Crystal  Symmetry  Case  experimental value  Method  Remark  Result
CrSb2  Pnnm  -  a = 6.025, b = 6.871 Å (marcasite, X-ray diffraction, on the paper's own axes)  PBE+D3  D3 may have made this false  a-axis length 5.958 Å; b 6.807 Å; c-axis lattice parameter 3.264 Å
Rh  Fm-3m  -  bulk modulus = 264 GPa (fcc, ultrasound)  MS2  -  bulk modulus B 297 GPa
chalcopyrite copper aluminium diselenide  -  -  a = 5.607 Å  revTPSS  -  a-axis length 5.587 Å; c-axis lattice parameter 11.047 Å
monoclinic gadolinium calcium oxoborate (Ca4GdO(BO3)3)  Cm  -  -  GGA-PBE  -  ΔEf -3.0 eV atom⁻¹
monoclinic Na6Si3OS8  P21/c  -  -  SCAN  -  volume per atom 22 Å^3/atom
spinel CdCr2Se4  Fd-3m  -  -  HSEsol  -  ΔEf -0.9 eV atom⁻¹
pyromorphite (lead chloride phosphate)  -  -  a = 9.976, c = 7.351 Å (pyromorphite)  GGA-PBE  -  a-axis length 10.215 Å; c-axis lattice parameter 7.382 Å
GGG garnet  -  -  shear modulus = 88.3 GPa (garnet, 298 K, Hill average of single-crystal stiffnesses), Young's modulus = 225 GPa (garnet, single crystal, average from measured elastic constants, Brillouin scattering), Poisson's ratio = 0.282 (garnet, single crystal, 293 K, Hill average of single-crystal constants, adiabatic, ultrasonic pulse), C11 = 285.9 GPa (garnet, single crystal, 293 K, sample labelled [110]), C12 = 114.9 GPa (garnet, single crystal, 293 K)  r²SCAN  -  orientation-averaged shear modulus G 86.5 GPa; E (polycrystalline average) 223 GPa; polycrystalline Poisson's ratio ν 0.286; C11 284 GPa; C12 118 GPa; C13 118 GPa
ferberite (FeWO4)  P2/c  -  -  GGA-PBE  -  calculated energy band gap 0.1 eV
tetragonal LuAg2  I4/mmm  -  -  PET-MAD (a learned potential that was trained on r2SCAN), at its own relaxed structure and not DFT's  -  volume per atom 20 Å^3/atom
triclinic copper(II) tungstate  -  -  -  rVV10  -  C33 176 GPa; C44 68.7 GPa; C66 67.7 GPa
trigonal palladium thiophosphate (Pd3P2S8)  P-3m1  -  -  MS2  -  ΔEf -0.3 eV atom⁻¹
corundum-type Mg4Ta2O9  P-3c1  -  static permittivity = 11.5 (ceramic, microwave frequency)  r2SCAN0  -  total (electronic + ionic) dielectric constant 11
AlB2-type HfB2  P6/mmm  -  a = 3.14, c = 3.47 Å (C32)  HSE06  -  a-axis length 3.135 Å; c-axis lattice parameter 3.478 Å
fluorite uranium(IV) oxide  -  at the r2SCAN+U geometry  band gap = 2.3 eV  CAM-B3LYP  -  calculated direct band gap 6.05 eV
huebnerite manganese(II) tungstate  -  -  highest zone-centre phonon = 885 cm⁻¹ (Raman scattering)  SCAN  without LO-TO splitting  highest-frequency Γ mode without LO–TO splitting 853 cm⁻¹